When TaRuRhNi (space group No. 47) is calculated with BEEF-vdW, the cell volume per atom is 14.2 Å3/atom. We ran HISS on Zr₂MoAu (space group No. 123) and found that its cell volume per atom is 19.1 Å3/atom. When GeC (space group No. 136) is calculated with MS-PBEl, the cell volume per atom is 12.6 Å3/atom. Experiment gives HgTe (F-43m) at ambient pressure a volume of 33.50 Å³/atom (diffraction). When zincblende HgTe (under 4 GPa pressure) is calculated with Stillinger-Weber (force field), the cell volume per atom is 31.0 Å3/atom. When Fe3PtN (space group Pm-3m) is calculated with OFR2, the cell volume per atom is 11.1 Å3/atom. We ran PBEsol on Ti₂GeN (space group No. 166) and found that its cell volume per atom is 12.7 Å3/atom. When In3GaAl2Sb6 (space group Cm) is calculated with PBEsol, the cell volume per atom is 31.6 Å3/atom. We ran PET-OMAD-S (machine-learned potential) on ordered Zn₂SbI₀.₅Br₀.₅ (space group No. 82) and found that its cell volume per atom is 28.8 Å3/atom. We ran PBEsol on ordered Ga₀.₇₅Al₀.₂₅N (space group No. 121) (-1.5% [001] uniaxial strain) and found that its cell volume per atom is 11.1 Å3/atom. When Sc₂SSe₂ (space group No. 71) (under 2 GPa pressure) is calculated with PBEsol, the cell volume per atom is 21.4 Å3/atom. We ran r2SCAN on Ti₃AlCo₄ (space group No. 229) and found that its cell volume per atom is 12.8 Å3/atom. We ran r²SCAN+D3(BJ)-ATM on ordered SnS₁.₅Se₀.₅ (space group No. 2) (under biaxial strain of +1.6% in the (100) plane) and found that its cell volume per atom is 24.9 Å3/atom. When AlAsSe₃ (space group No. 12) is calculated with HSE06+D3(BJ), the cell volume per atom is 24.7 Å3/atom. When CaZr₂Ru₂ (space group No. 139) is calculated with PET-OMat-S (machine-learned potential), the cell volume per atom is 22.3 Å3/atom. We ran PET-OMAD-S (machine-learned potential) on Na₂LaTlI₆ (space group No. 146) and found that its cell volume per atom is 41.3 Å3/atom. We ran MACE-MPA-0 (machine-learned potential) on K₂BaTa₂O₇ (space group No. 139) and found that its cell volume per atom is 15.3 Å3/atom. When TaPd₂Al (space group No. 123) is calculated with HSE06, the cell volume per atom is 15.0 Å3/atom. When ordered Cd₀.₂Hg₀.₂Zn₀.₆Se (space group No. 160) is calculated with PET-OMAD-S (machine-learned potential), the cell volume per atom is 24.7 Å3/atom. We ran B1WC on CoPS (space group No. 31) and found that its cell volume per atom is 12.9 Å3/atom. We ran r2SCAN on BeZn₃O₄ (space group No. 121) and found that its cell volume per atom is 10.3 Å3/atom. When CoNiGe₄ (space group No. 166) is calculated with r2SCAN, the cell volume per atom is 14.9 Å3/atom. Experimentally, GaN (P63mc) at ambient pressure has a volume of 11.52 Å³/atom (diffraction). We ran CAM-B3LYP on GaN (space group No. 160) (under 5 GPa pressure) and found that its cell volume per atom is 11.1 Å3/atom. When Fe₃GaSn₂ (space group No. 191) is calculated with MACE-MPA-0 (machine-learned potential), the cell volume per atom is 17.0 Å3/atom. When LiHClBr (space group No. 8) is calculated with MS-PBEl, the cell volume per atom is 25.3 Å3/atom.